Simulation summary

Formula, Symmetry, Functional, Remark, Result, experiment
thio-LISICON GeLi4S4, -, r2SCAN+D4, -, mean atomic volume 18.4 Å³/atom, volume = 18.59 Å³/atom (diffraction)
MnWO4, P2/c, rev-vdW-DF2, -, lattice constant a 4.736 Å; b-axis lattice constant 5.738 Å; unit-cell parameter c 4.995 Å; angle between the a and c axes 91.03 °, "a = 4.823, b = 5.753, c = 4.992 Å (monoclinic wolframite, 1.5 K, diffraction, on the paper's own axes)"
CuFeS2, "I-42d, No. 122", r2SCAN0, without LO-TO splitting, top zone-centre optical mode 367 cm⁻¹, -
Au2Zr, "I4/mmm, No. 139", r2SCAN+rVV10, in its own antiferromagnetic order, net magnetic moment μ 0.00 μ_B/atom, -
GdRh, "Pm-3m, No. 221", "MACE-MPA-0 (a learned potential that was trained on PBE), at its own relaxed structure and not DFT's", -, mean atomic volume 20.7 Å³/atom, volume = 20.27 Å³/atom (diffraction)
c-BN, -, vdW-DF3-opt2, -, G (polycrystalline average) 385 GPa; E_iso 863 GPa; isotropic transverse contraction ratio 0.120; C11 786 GPa; C12 175 GPa; C13 175 GPa, "shear modulus = 409 GPa (cubic, isotropic average), Young's modulus = 900 GPa (cubic), Poisson's ratio = 0.12 (cubic), C11 = 820 GPa (cubic (c-BN)), C12 = 190 GPa"
Mn2Nb, "P63/mmc, No. 194", r2SCAN+rVV10, -, lattice constant a 5.002 Å; unit-cell parameter c 8.013 Å, "a = 4.872, c = 7.975 Å (C14)"
Mg3Sb2, P-3m1, r2SCAN+rVV10, -, mean atomic volume 25.9 Å³/atom, volume = 26.18 Å³/atom (diffraction)